rhombohedral Cr2Ta2O11 (#166) was studied in HSE06, where its birefringence at 193 nm on HSE06's bands equals 0.265 and its refractive index at 193 nm on HSE06's bands equals 1.95. monoclinic niobium oxyphosphate (NbO(PO4)) (#9) was studied in r2SCAN (remark: without LO-TO splitting), where its highest zone-center phonon frequency equals 1157 cm-1. stannite-type CuZn2InSe4 (temperature: 300, mass of: Se, mass: 32.1) was studied in Boltzmann equation in the hybrid HSE06, with Se's mass set to 32.1, where its share of the lattice thermal conductivity that is tunnelling between modes at 300 K by the Boltzmann equation in HSE06, with one element's mass changed equals 0.86 %, its share of the heat-carrying phonons' scattering that is by four-phonon collisions at 300 K by the Boltzmann equation in HSE06, with one element's mass changed equals 21.6 %, its free path beyond which half of the heat is carried at 300 K by the Boltzmann equation in HSE06, with one element's mass changed equals 251.3 nm, its lattice thermal conductivity along a at 300 K by the Boltzmann equation in HSE06, with one element's mass changed equals 12.55 W/(m K), its lattice thermal conductivity along b at 300 K by the Boltzmann equation in HSE06, with one element's mass changed equals 12.55 W/(m K) and its lattice thermal conductivity along c at 300 K by the Boltzmann equation in HSE06, with one element's mass changed equals 12.52 W/(m K). The (10-10) surface of AgCd7 (P-6m2) was studied in PBEsol, where its surface energy equals 0.6 J/m2. Within r2SCAN, orthorhombic GdScS3 (#62) is found to have a density of 4.60 g/cm³, an energy above competing phases of -3 meV/atom and a cohesive energy of 5.67 eV/atom. Within r2SCAN+rVV10, PbS (Pnma) is found to have a lattice thermal conductivity along a at 300 K by the Boltzmann equation in r2SCAN of 0.83 W/(m K), a lattice thermal conductivity along b at 300 K by the Boltzmann equation in r2SCAN of 2.34 W/(m K), a lattice thermal conductivity along c at 300 K by the Boltzmann equation in r2SCAN of 2.18 W/(m K), a free path beyond which half of the heat is carried at 300 K by the Boltzmann equation in r2SCAN of 8.5 nm, a mean lattice thermal conductivity with one isotope of each element at 300 K by the Boltzmann equation in r2SCAN of 1.79 W/(m K) and a share of the heat-carrying phonons' scattering that is by four-phonon collisions at 300 K by the Boltzmann equation in r2SCAN of 10.0 %. As measured, PbS (Fm-3m) has a thermal conductivity of 2.3 W/(m K) (300 K) and a thermal conductivity of 3 W/(m K) (300 K, less the electrons' part, quoted experimental lattice conductivity). Within r2SCAN+rVV10, tetragonal CdZnGe2As4 (#82) is found to have a lattice thermal conductivity along a at 300 K by the Boltzmann equation in r2SCAN of 9.93 W/(m K), a lattice thermal conductivity along b at 300 K by the Boltzmann equation in r2SCAN of 9.93 W/(m K), a lattice thermal conductivity along c at 300 K by the Boltzmann equation in r2SCAN of 10.10 W/(m K), a free path beyond which half of the heat is carried at 300 K by the Boltzmann equation in r2SCAN of 224.2 nm, a mean lattice thermal conductivity with one isotope of each element at 300 K by the Boltzmann equation in r2SCAN of 10.16 W/(m K) and a share of the heat-carrying phonons' scattering that is by four-phonon collisions at 300 K by the Boltzmann equation in r2SCAN of 11.0 %. CIPS (CuInP2S6) (Cc) was studied in AMSET without the carriers' screening of phonons (r2SCAN's bands fitted to HSE06's, with spin-orbit coupling), where its mobility of electrons at 900 K by AMSET equals 14 cm²/(V s), its peak power factor with electrons at 900 K by AMSET equals 3.2 μW/(cm K²), its Seebeck coefficient with 10¹⁹ electrons per cm³ at 900 K by AMSET equals -320 μV/K, its peak figure of merit with electrons at 900 K for an assumed lattice equals 0.25, its mobility of electrons at 900 K by AMSET along the second-best axis equals 17 cm²/(V s) and its rate at which polar phonons scatter electrons in the pure crystal at 900 K equals 245.8 per ps. rhombohedral Ce2PH4 (#166) was studied in r2SCAN+D4, where its formation energy equals -0.9 eV/atom. Within r2SCAN, tetragonal Cu2InGaS4 (#82) is found to have a bulk modulus of 79 GPa. monoclinic MgCrP2O7 (#5) was studied in HSE06, where its volume equals 11 Å³/atom. Within PBEsol, hexagonal Tc2N (#194) is found to have a density of 10.60 g/cm³, an energy above competing phases of -42 meV/atom and a states at Fermi level of 0.48 per eV per atom.